Calculated properties

We ran PBEsol on CoIn3 in P42/mnm (-1.5% biaxial strain in the (001) plane) and found that its density of states N(E) averaged over approximately EF ± 0.4 eV is 0.435 states/eV per atom, its strain energy per atom is 4.591 meV atom⁻¹ and its mean in-plane normal stress in the tension-positive convention is -2.402 GPa.

We ran PBE on IrTi5Hf2Si8 in Pm and found that its density of states N(E) averaged over approximately EF ± 0.4 eV is 0.486 states/eV per atom.

When AlNb4C3 MAX phase (uniaxial [1-100] strain of +0.75%) is calculated with PBE, the density of states N(E) averaged over approximately EF ± 0.4 eV is 0.286 states/eV per atom.

We ran r2SCAN on AgMn3N in P-4m2 ((001) in-plane biaxial strain of +2%) and found that its density of states N(E) averaged over approximately EF ± 0.4 eV is 0.540 states/eV per atom and its maximum spin magnetic moment on a single atom is 3.615 μ_B. Experiment gives unstrained AgMn3N (Pm-3m) an ordered moment of 3.1 μB (for Mn).

When Mo4ZrRuN6 in P3m1 (uniaxial [1-100] strain of +2%) is calculated with PBE+rVV10L, the density of states N(E) averaged over approximately EF ± 0.4 eV is 0.552 states/eV per atom.

We ran PBE on MgCaTe2Se8 in I-4 (pressure: 4 GPa) and found that its density of states N(E) averaged over approximately EF ± 0.4 eV is 0.430 states/eV per atom.

When MoWS4 in Pm ((001) in-plane biaxial strain of -1.2%) is calculated with GFN1-xTB (tight binding), the density of states N(E) averaged over approximately EF ± 0.4 eV is 0.318 states/eV per atom.

When FeCoPt2 in Cmmm is calculated with r2SCAN, the density of states N(E) averaged over approximately EF ± 0.4 eV is 0.664 states/eV per atom, the spin polarization ratio near the Fermi energy is -56.99 % and the maximum spin magnetic moment on a single atom is 3.350 μ_B.

We ran PBEsol on Pt4MoZrSi6 in Pm (uniaxial [001] strain of +1.5%) and found that its density of states N(E) averaged over approximately EF ± 0.4 eV is 0.286 states/eV per atom, its strain energy per atom is 2.223 meV atom⁻¹ and its axial stress under uniaxial loading (tensile positive) is 3.059 GPa.

We ran PBE on Cd2Ti in P6_3/mmc and found that its density of states N(E) averaged over approximately EF ± 0.4 eV is 0.715 states/eV per atom, its spin polarization ratio near the Fermi energy is -9.42 % and its maximum spin magnetic moment on a single atom is 1.099 μ_B.

We ran PBEsol on In12CuAg2Au in Pmm2 ((100) in-plane biaxial strain of +0.8%) and found that its density of states N(E) averaged over approximately EF ± 0.4 eV is 0.353 states/eV per atom and its mean in-plane normal stress in the tension-positive convention is 0.496 GPa.

We ran PBE on AlBiPAs in P3m1 and found that its density of states N(E) averaged over approximately EF ± 0.4 eV is 0.301 states/eV per atom.

We ran LAK on MnFe2PdNi8 in P4mm and found that its density of states N(E) averaged over approximately EF ± 0.4 eV is 0.451 states/eV per atom, its spin polarization ratio near the Fermi energy is -42.92 % and its maximum spin magnetic moment on a single atom is 3.737 μ_B.

When Sn3Pb3C4Ge2 in P3m1 (at 4.5 GPa) is calculated with r2SCAN, the density of states N(E) averaged over approximately EF ± 0.4 eV is 0.169 states/eV per atom.

When NiRuSi4 in C2/m is calculated with MS2, the density of states N(E) averaged over approximately EF ± 0.4 eV is 0.238 states/eV per atom.

When Pb3CdSn2Se6 in Cmmm (on the lattice of Pb3CdSn2S6) is calculated with MS2 (remark: doubtful), the density of states N(E) averaged over approximately EF ± 0.4 eV is 0.078 states/eV per atom.

We ran LAK on ReNbS2Te2 in Pmn2_1 and found that its density of states N(E) averaged over approximately EF ± 0.4 eV is 0.273 states/eV per atom.

When Hf2ZrVSe8 in P-3m1 (-1% biaxial strain in the (0001) plane) is calculated with PBE+D3(BJ), the density of states N(E) averaged over approximately EF ± 0.4 eV is 0.325 states/eV per atom, the spin polarization ratio near the Fermi energy is 48.30 %, the maximum spin magnetic moment on a single atom is 1.195 μ_B, the strain energy per atom is 1.734 meV atom⁻¹ and the mean in-plane normal stress in the tension-positive convention is -1.253 GPa.

When VO2(B) in C2/m (-3% uniaxial strain along [100]) is calculated with vdW-DF-cx, the density of states N(E) averaged over approximately EF ± 0.4 eV is 0.412 states/eV per atom, the spin polarization ratio near the Fermi energy is 80.71 % and the maximum spin magnetic moment on a single atom is 1.114 μ_B.

When Zr3HfS8 in C2/m is calculated with PBEsol, the density of states N(E) averaged over approximately EF ± 0.4 eV is 0.247 states/eV per atom.

When Sn5CuO6 in P4mm ((001) in-plane biaxial strain of +2.4%) is calculated with LDA, the density of states N(E) averaged over approximately EF ± 0.4 eV is 0.166 states/eV per atom, the strain energy per atom is 11.19 meV atom⁻¹ and the mean in-plane normal stress in the tension-positive convention is 4.423 GPa.

When Co6MgGe6 in P6/mmm ((10-10) in-plane biaxial strain of +1%) is calculated with PBE, the density of states N(E) averaged over approximately EF ± 0.4 eV is 0.631 states/eV per atom, the strain energy per atom is 2.964 meV atom⁻¹ and the mean in-plane normal stress in the tension-positive convention is 3.373 GPa.

We ran PBEsol on AuMnSb in I-4m2 and found that its density of states N(E) averaged over approximately EF ± 0.4 eV is 0.288 states/eV per atom, its maximum spin magnetic moment on a single atom is 4.087 μ_B, its shear modulus (VRH average) is 21.19 GPa, its E_VRH is 59.27 GPa, its Poisson's ratio (Hill) is 0.399 and its polycrystalline longitudinal sound velocity is 3.612 km/s. In experiments on AuMnSb (F-43m), the ordered moment is 4.2 μB (for Mn).

We ran PBE on Ta2ZrN3 in C2/m (pressure: 10 GPa) and found that its density of states N(E) averaged over approximately EF ± 0.4 eV is 0.375 states/eV per atom.